rev-vdW-DF2 run on SnO (Pca21) finished: direction-averaged hole mass mh (harmonic mean) = 1.092 m_0, median optical transition energy = 4.208 eV
r2SCAN+D3(BJ)+SOC run on CsZnP (P6̄m2) finished: atomic volume = 27.7 Å3/atom
DFT-r2SCAN run on rosiaite-type PbSb₂O₆, under biaxial strain of -4.5% in the (0001) plane finished: direction-averaged hole mass mh (harmonic mean) = 0.612 m_0, energy difference ΔE with respect to the unstrained lattice = 56.96 meV/atom, direction-averaged in-plane stress σip (positive for tension) = -13.95 GPa
PET-OMAD-S (machine-learned potential) run on CaPdO3 (P63mc) (remark: doubtful: the cell is unstable against strain in DFT) finished: elastic modulus C11 = 73.23 GPa, elastic modulus C12 = 23.68 GPa, elastic modulus C13 = 15.13 GPa, elastic modulus C33 = 259.3 GPa, elastic modulus C44 = -43.32 GPa
PET-OMAD-S (machine-learned potential) run on In₄Al₂P₅As (P3m1), +1.6% biaxial strain parallel to (0001), zero out-of-plane strain finished: energy difference ΔE with respect to the unstrained lattice = 5.958 meV/atom, direction-averaged in-plane stress σip (positive for tension) = 2.403 GPa
SevenNet-0 (machine-learned potential) run on BaY₂Se₃ (P3̄m1), P3̄m1-type ordering finished: Hill-averaged shear modulus GH = 19.56 GPa, Hill-averaged Young's modulus = 52.35 GPa, elastic modulus C11 = 80.24 GPa, elastic modulus C12 = 39.29 GPa, elastic modulus C13 = 43.63 GPa, elastic modulus C33 = 72.15 GPa
DFT-PBEsol run on V₂CoNiSi₂ (P4̄m2) finished: mean density of states in a window of roughly ±0.2 eV centred on EF = 1.077 states/eV per atom, largest local spin magnetic moment μ_spin = 0.149 Bohr magnetons
OFR2 run on ScYAsSb (R3m) finished: atomic volume = 24.3 Å3/atom
DFT-PBEsol run on MnIr₃ (Pm3̄m) finished: mean density of states in a window of roughly ±0.2 eV centred on EF = 0.901 states/eV per atom, average vF = 4.537 10⁵ m/s, spin polarisation of the electronic states near the Fermi level = 45.48 %, largest local spin magnetic moment μ_spin = 2.332 Bohr magnetons
DFT-r2SCAN run on pseudobrookite-type MgTi₂O₅, +1.6% biaxial strain parallel to (010), zero out-of-plane strain (remark: doubtful) finished: direction-averaged hole mass mh (harmonic mean) = 1.133 m_0
DFT-PBEsol run on Ni2In-type SrF₂ finished: onset of the high-absorption region (α ≥ 10/μm) = 7.553 eV, reflectivity at 589 nm = 5.758 %, refractive index at 589 nm = 1.631, absorption index k at 589 nm = 0.000, refractive index at 193 nm = 1.857, absorption index k at 193 nm = 0.015 [lab value: SrF2 (C1, Fm-3m): refractive index 1.442 (at 589 nm)]
DFT-PBEsol run on MnCu2Zn (P4/mmm), -1.5% biaxial strain in the (001) plane, other dimensions held finished: magnetic moment per atom = 0.00 Bohr magnetons per atom
DFT-r2SCAN run on Zr₃NbTi₂Ge₄ (Amm2), +1.6% biaxial strain parallel to (100), zero out-of-plane strain finished: average nearest-neighbor distance = 2.682 angstrom, shortest Nb nearest-neighbour distance = 2.672 angstrom, largest Nb–ligand distance in the first coordination shell = 2.800 angstrom
r2SCAN+D3(BJ) run on ordered Mo₀.₂₅W₀.₇₅Se₁.₇₅Te₀.₂₅ (P3m1) finished: Hill-averaged shear modulus GH = 37.74 GPa, Hill-averaged Young's modulus = 91.00 GPa, elastic modulus C11 = 191.6 GPa, elastic modulus C12 = 40.66 GPa, elastic modulus C13 = 11.09 GPa
PET-OMAD-S (machine-learned potential) run on V₂InN (R3m) (remark: without LO-TO splitting) finished: highest optical phonon frequency at Γ = 617 cm-1
rev-vdW-DF2 run on ordered Sn₀.₇₅Ge₀.₂₅SSe (P2/m) (remark: doubtful) finished: effective mass of electrons = 0.35 m_0
DFT-r2SCAN run on Sr₂NiPdS₄ (C2/m) finished: heat of formation = -1.38 eV per atom
DD-RSH-CAM run on AgCd₂GaS₄ (Pmn2₁), under biaxial strain of -3% in the (001) plane finished: theoretical minimum direct energy gap = 2.538 eV [lab value: unstrained AgCd2GaS4 (Pmn21): band gap 2.28 eV (single crystal, 297 K, optical absorption edge)]
AM05 run on MgZn2S3 (I-4m2) (remark: doubtful: it includes the strain energy of another functional's geometry) finished: heat of formation = -0.94 eV per atom
DFT-HSE06 run on SbIn₃Se₆ (P2₁/m) finished: theoretical minimum direct energy gap = 1.720 eV
DFT-r2SCAN run on Hf₂IrSi₂ (C2/m) finished: heat of formation = -1.00 eV per atom
DFT-HSE06 run on ordered ScAs₀.₅Sb₀.₅ (P6₃/mmc) finished: mean density of states in a window of roughly ±0.2 eV centred on EF = 0.134 states/eV per atom
DFT-PBEsol run on Zr₂Ru₃PdSi₂Ge (Amm2) finished: atomic volume = 15.2 Å3/atom
HLE17 run on distorted-rutile NbO₂ (I4₁/a) finished: theoretical minimum direct energy gap = 0.760 eV